With an optimally tuned hybrid (PBE-based, with a spin-orbit correction), we obtain for α-BiAsO4 a calculated optimally tuned hybrid-functional separation between the lowest direct gap and the fundamental gap of 0.11 eV. Calculations on Te4O9 (space group R-3, no. 148) with r2SCAN+rVV10 yield an average volume per atom of 14.0 Å³/atom. Measurements on Te4O9 (R-3) find a volume of 13.97 Å³/atom (diffraction). With HSE06 hybrid DFT, we obtain for SrCa3SnSi (space group R-3m, no. 166) an average volume per atom of 35.0 Å³/atom. With r2SCAN+rVV10, we obtain for K3TlTiO2F4 (space group I4mm) an average volume per atom of 16.2 Å³/atom. With HSE06+D3, we obtain for chalcopyrite CuAlS2 (space group I-42d) a calculated minimum direct energy gap of 3.13 eV, a mass density of 3.58 g/cm3 and an energy above the lowest-energy combination of other phases of -50 meV/atom. Experimentally, it has a band gap of 3.49 eV (chalcopyrite, direct) and a density of 3.47 g/cm³ (chalcopyrite). Calculations on HfTi3Ru4 (space group Im-3m, no. 229) with r2SCAN meta-GGA yield an average volume per atom of 15.1 Å³/atom. With r2SCAN meta-GGA, we obtain for Cs2CuPdCl5 (space group P4/mmm, no. 123) a shear modulus of 9 GPa and a Young's modulus of 25 GPa. Calculations on a lanthanum dopant on a calcium site (La_Ca) in Ca2CdO3 (space group Cmcm, no. 63) with a hydrogen-like model (on r2SCAN's band mass) (remark: a hydrogen-like estimate) yield a HSE06 energy separation between the deepest defect level and the nearest band edge of 0.07 eV and a HSE06 lanthanum donor ionization energy of 0.07 eV. With HSE06 hybrid DFT, we obtain for Sr6Bi2Te3 (space group C2/m, no. 12) a calculated band gap E_g of 0.74 eV. Calculations on Ba2CaO2I2 (space group I4/mmm, no. 139) with r2SCAN meta-GGA yield a r2SCAN electronic dielectric constant of 3.89. Calculations on Ba2La8Al2Sb2O3 (space group I4/mmm, no. 139) with r2SCAN+rVV10 yield an average volume per atom of 28.1 Å³/atom. With r2SCAN+U, we obtain for Li2Ni2(SO4)3 (space group C2/c, no. 15) a site magnetic moment (max.) of 1.74 μB, a saturation magnetization of 0.00 T and an energy advantage of parallel spin alignment over the best alternative arrangement of -5 meV per magnetic atom.